Sn$_5$Te$_6$ in No. 166 by r²SCAN+rVV10 -> net magnetic moment μ 0.0 μ_B/atom
ordered Cd$_{0.75}$Zn$_{0.25}$S in No. 215 by hybrid DFT (HSE06) -> theoretical energy band gap 2.3 eV
CuRuZr in No. 63 by DFT (r2SCAN) -> mass per unit volume 8.87 g/cm3, energy above the convex hull of competing phases 211 meV per atom, energy of cohesion 5.56 eV atom⁻¹, density of states at the Fermi level 0.65 per eV per atom
delta-ammonium bromide by optB86b-vdW -> cell volume per atom 11 Å3/atom [lab value: volume 10.67 Å³/atom (diffraction)]
Sr2CeO4 in Pbam by hybrid DFT (HSE06) -> theoretical energy band gap 4.2 eV
ordered Cd$_{0.5}$Zn$_{0.5}$Te(110) surface in No. 122 by r²SCAN+rVV10 -> specific surface energy 0.4 J m-2
MgAg$_2$SiSe$_4$(102) surface in No. 121 by DD-RSH-CAM, as a correction to r²SCAN+rVV10 -> ionisation energy (DD-RSH-CAM) 6.42 eV, depth of the DD-RSH-CAM conduction band minimum below the vacuum level 4.08 eV
Cs$_2$P$_2$S$_6$ in No. 71, temperature: 900, bands: hse06, doping: 19 by Boltzmann transport at a constant relaxation time (r²SCAN's bands fitted to HSE06's, with spin-orbit coupling) -> CRTA Seebeck coefficient α at 900 K for 10¹⁹ cm⁻³ electron doping -518 μV K⁻¹, electron inertial (conductivity) effective mass at 900 K for n = 10¹⁹ cm⁻³ 1.81 m_0, n-type complexity factor N$_v$*K* at 900 K and n = 10¹⁹ cm⁻³ 1.0, maximum n-type power factor at 900 K (τ = 10 fs) 23.2 μW/(cm K²), (S²σ)_max for electron doping along the highest-PF axis (CRTA, τ = 10 fs, T = 900 K) 40.6 μW/(cm K²), ratio of the maximum n-type power factor along the best axis to the worst-axis power factor at the same carrier concentration and 900 K 4.1
Ho4H9 in I4/mmm by DFT (r2SCAN) -> cell volume per atom 10 Å3/atom
TiSrN$_2$ in No. 129 by DFT (r2SCAN) -> ε$_{elec}$ from r2SCAN 7.23
Cu$_3$Pd$_4$ in No. 12 by r²SCAN, from the Fermi surface -> mean plasma energy ħω_p 4.01 eV
IrLa$_4$Se$_3$ in No. 65 by DFT (r2SCAN) -> energy width of the hyperbolic regime 0.00 eV, C* (CIE L*C*h) 13, lightness index L* 58, a* (redness/greenness) -5, b* component in CIE L*a*b* color space -12, lowest plasma energy ħω_p over all polarisations 2.02 eV